First-principles data

In the lab, AlTa4C3 (P63/mmc) shows a = 3.09, c = 23.71 Å (β, 413 MAX phase).
Q: What does DFT (PBEsol) give for AlTa4C3 [P63/mmc]?
A: The a-axis length is 3.077 Å and the c-axis lattice parameter is 24.485 Å.

Q: What does MS2 give for LaSbS2Br2 [P21/c]?
A: The a-axis length is 8.791 Å, the length of lattice vector b is 9.251 Å, the c-axis lattice parameter is 17.608 Å and the β is 103.99 deg.

Experimentally, Ag8GeS6 (Pna21) has a = 15.149, b = 7.476, c = 10.589 Å (diffraction, on the paper's own axes).
Task: estimate the r²SCAN0 result for Ag8GeS6 [Pna21].
Answer: a-axis length 15.208 Å, length of lattice vector b 7.511 Å and c-axis lattice parameter 10.641 Å

In the lab, GaSn0.5Ge0.5S3 (Fdd2) shows a = 7.229, b = 45.366, c = 11.607 Å (298 K, diffraction, on the paper's own axes).
Task: estimate the r²SCAN+rVV10 result for ordered GaSn0.5Ge0.5S3 [Fdd2].
Answer: a-axis length 7.167 Å, length of lattice vector b 45.270 Å and c-axis lattice parameter 11.646 Å